With DFT-r2SCAN, we obtain for Sn$_3$PtSr (No. 42) a density of states within about 0.4 eV of the Fermi level of 0.317 states/eV per atom and a highest zone-centre vibration of the computed cell of 192.1 cm⁻¹.
Calculations on FeS (P63/mmc) with AM05 (remark: doubtful) yield a mean Fermi velocity of 2.473 10⁵ m/s.
Calculations on VTiGe$_2$Si$_2$ (No. 5) with r2SCAN+rVV10+SOC yield a volume of 14.1 Å³/atom.
With DFT-HSE06, we obtain for MgSbSe$_2$Br (No. 12) a theoretical smallest direct gap of 2.322 eV.
Calculations on AuZn<sub>2</sub>AlTe<sub>4</sub> (I-42m) with optPBE-vdW yield an elastic constant C13 of 36.39 GPa, an elastic constant C33 of 60.14 GPa, an elastic constant C44 of 26.22 GPa, a Poisson's ratio (Hill average) of 0.310, a longitudinal speed of sound in a polycrystal of 3.457 km/s and a transverse speed of sound in a polycrystal of 1.815 km/s.
With DFT-r2SCAN, we obtain for Cd$_4$Mg$_2$S$_3$Se$_3$ (No. 156) ((0001)-plane biaxial strain: +1%) a volume of 26.5 Å³/atom.
Calculations on ordered Ge$_{0.125}$Si$_{0.875}$ (No. 35) with PET-OMAD-S (machine-learned potential) yield a bulk modulus of 79 GPa.
Calculations on LaZnCd (P63/mmc) with DFT-HSE06 yield an energy of formation of -0.38 eV/atom.
With vdW-DF3-opt1, we obtain for MgC$_2$ (No. 136) a theoretical band gap of 2.45 eV.
Calculations on CaO (No. 194) with B1WC yield a volume of 13.5 Å³/atom. In experiments on CaO (Fm-3m), the volume is 13.92 Å³/atom (300 K, diffraction).
Calculations on ZnGeSe$_2$ (No. 156) with rev-vdW-DF2 yield a hole mass (harmonic mean over directions) of 0.548 m_e, a shear modulus (Hill average) of 24.60 GPa, a Young's modulus (Hill average) of 63.17 GPa, an elastic constant C11 of 95.03 GPa and an elastic constant C12 of 33.23 GPa.
With MACE-MPA-0 (machine-learned potential), we obtain for Sn$_2$Cd$_2$SeTe$_3$ (No. 160) a lowest optical phonon at the zone centre (negative if imaginary) of 16.16 cm⁻¹.
With DFT-r2SCAN, we obtain for ZnPdLa$_2$As$_2$O$_2$ (No. 115) ((110)-plane biaxial strain: +0.8%) a strain normal to the (110) plane of -0.642 %.
Calculations on WMn$_2$ (No. 139) with DFT-r2SCAN yield a density of 11.50 g/cm³, a mean distance to the nearest neighbour of 2.619 Å and a mean distance from W to its 14 nearest neighbours of 2.811 Å.
With DFT-r2SCAN, we obtain for BaCaW2O8 (I-4) a mean electronic relative permittivity of 3.417, a long-wavelength refractive index (mean over directions) of 1.848 and a birefringence (extraordinary less ordinary index) of 0.002.
Calculations on ordered GeS$_{0.5}$Se$_{0.5}$ (No. 122) with DFT-r2SCAN yield a density of 4.161 g/cm³, a mean distance to the nearest neighbour of 2.583 Å, a lattice constant a of 5.295 Å, a lattice constant c of 14.59 Å and a mean distance from the Ge site to its 4 nearest neighbours of 2.616 Å.
With r2SCAN+D3(BJ), we obtain for Al$_2$In$_3$P$_4$Sb (No. 44) an energy of formation of -0.40 eV/atom.
Calculations on PbSr$_4$Se$_5$ (No. 87) with MACE-MPA-0 (machine-learned potential) yield a volume of 31.1 Å³/atom.
Calculations on TaTlCs$_2$Se$_4$ (No. 121) with r2SCAN+D3(BJ)-ATM yield a lowest optical phonon at the zone centre (negative if imaginary) of 29.33 cm⁻¹, a mean electronic relative permittivity of 4.544, a long-wavelength refractive index (mean over directions) of 2.132 and a birefringence (extraordinary less ordinary index) of 0.359.
With r2SCAN+rVV10, we obtain for TiNiCo4 (F-43m) (remark: doubtful) a net moment of 1.04 μB/atom.
With DFT-HSE06, we obtain for Nb4Pt (R-3m) an energy of formation of -0.25 eV/atom.
Calculations on Fr2NaInF6 (Fm-3m) with DFT-PBEsol yield a bulk modulus of 37 GPa.
Calculations on Sn$_2$Zn$_2$SrBa (No. 164) with DFT-HSE06 yield a lowest optical phonon at the zone centre (negative if imaginary) of 59.75 cm⁻¹.
With DFT-HSE06, we obtain for AlTi$_2$SiGe (No. 44) a lowest optical phonon at the zone centre (negative if imaginary) of 109.7 cm⁻¹.
Calculations on Pb$_4$SSe$_2$Te (No. 65) with DFT-PBEsol yield a lowest optical phonon at the zone centre (negative if imaginary) of 31.20 cm⁻¹.
With DFT (LDA), we obtain for NbRh2Al (P4/mmm) (on the lattice of MoRh2Al) a density of states within about 0.2 eV of the Fermi level of 0.530 states/eV per atom and a mean Fermi velocity of 5.870 10⁵ m/s.
Calculations on Sn2Si2CGe3 (Amm2) with DFT-r2SCAN yield a lowest optical phonon at the zone centre (negative if imaginary) of 50.36 cm⁻¹.
With rev-vdW-DF2, we obtain for InScLuMg (No. 216) a volume of 23.4 Å³/atom.
Calculations on NbTaIn$_2$O$_8$ (No. 3) with DFT-HSE06 yield a mean electron mass of 1.11 m_e.
With DFT-r2SCAN, we obtain for SrN6 (Fddd) a lattice constant a of 6.108 Å, a lattice constant b of 11.57 Å, a lattice constant c of 11.81 Å, a density of 2.732 g/cm³ and a mean distance to the nearest neighbour of 1.386 Å. When it is measured, a = 6.12, b = 11.546, c = 11.826 Å (single crystal, single-crystal X-ray diffraction, on the paper's own axes) and the density is 2.73 g/cm³.
Calculations on CuPtRuTi (No. 47) with SCAN+rVV10 yield a density of states within about 0.2 eV of the Fermi level of 0.880 states/eV per atom and a mean Fermi velocity of 2.742 10⁵ m/s.
With vdW-DF2, we obtain for hexagonal close-packed Al a density of states within about 0.2 eV of the Fermi level of 0.425 states/eV per atom and a mean Fermi velocity of 15.37 10⁵ m/s.